r2SCAN+rVV10 run on Sb2Se2S in R-3m finished: volume per atom = 26.2 Å³ per atom
strained cells' levels (r2SCAN, without spin-orbit coupling) run on Cs2Pd3SnSe6 in R-3m, temperature: 300, bands: hse06, carriers: holes, doping: 19 finished: valence-band deformation potential = 0.6 eV
r2SCAN run on ZnCo3S4 in P3m1 finished: volume per atom = 18.5 Å³ per atom
AMSET without the carriers' screening of phonons (r2SCAN's bands fitted to HSE06's, with spin-orbit coupling) run on LaPtSb in F-43m, temperature: 900, bands: hse06, carriers: holes, doping: 19 finished: thermoelectric power from AMSET for 10¹⁹ holes/cm³ at 900 K = 329 μV/K, maximum p-type power factor at 900 K from AMSET = 98.7 μW/(cm K²), maximum p-type power factor along the best axis at 900 K from AMSET = 98.7 μW/(cm K²), p-type power factor anisotropy at 900 K (AMSET, best-axis peak over worst-axis value at the same doping) = 1.0, dimensionless figure of merit at 900 K, optimized over hole concentration, for an assumed phonon thermal conductivity = 2.81
PBE0 run on LuBeF5 in Pnma finished: total (electronic + ionic) dielectric constant = 6.5
a fit to the RPA's screening (on r2SCAN's bands) run on SrHf(BO3)2 in R-3 finished: range-separation parameter μ = 1.43 Å⁻¹
r2SCAN run on AuCu3-type ScIn3 in Pm-3m finished: mass per unit volume = 7.14 g/cm3, decomposition energy (negative if stable) = -18 meV atom⁻¹, E_coh = 3.20 eV atom⁻¹, density of states at the Fermi level = 0.52 per eV per atom
r2SCAN run on ScMg3Al5C6 in P31m, (2-1-12) surface (remark: may be polar) finished: surface energy = 1.65 J/m2
r2SCAN run on LuAl3S6 in R3 finished: net spin moment = 0.00 Bohr magnetons per atom
optB86b-vdW run on ZrCl2 in P6_3/mmc finished: volume per atom = 21.3 Å³ per atom; vs expt.: ZrCl2 (R3m): volume 21.33 Å³/atom (diffraction)
r2SCAN+U run on Tl2TiO3 in Pnma, temperature: 300 finished: lattice thermal conductivity along the most conductive direction at 300 K (BTE, r2SCAN+U) = 1.64 W/(m·K), orientation-averaged κ_ph at 300 K with all elements monoisotopic (Boltzmann transport, r2SCAN with a Hubbard U correction) = 1.12 W/(m·K), Γ_4ph/Γ_total of heat-carrying phonons at 300 K (r2SCAN+U, BTE) = 17.4 %, mean free path at which the normalized cumulative κ_ph reaches 0.5 at 300 K in r²SCAN+U BTE calculations = 6.0 nm, κ_ph,a (300 K, r2SCAN+U BTE) = 0.82 W/(m·K), κ_lat,b (300 K, BTE, r²SCAN+U) = 1.64 W/(m·K)
r2SCAN with independent particles and HSE06's gap, at long wavelengths run on α-Hg2MoO4 in C2/c finished: IPA birefringence Δn(0) in the static limit = 0.484, long-wavelength refractive index (IPA) = 2.39
r2SCAN run on AgGa2Si2As5 in P2_1 finished: theoretical direct gap E_g^dir = 1.07 eV
HSE06 with spin-orbit coupling where it matters, at 300 K run on K6NaMg7H8F13 in Cm finished: m*_DOS,h (HSE06) = 2.30 mₑ
r2SCAN run on NdNiGe3(131) in Cmmm, spin-restricted finished: electron work function = 3.91 eV
r2SCAN+rVV10 run on In3W2Se7(10-14) in P-6 (remark: may be polar) finished: surface energy = 0.66 J/m2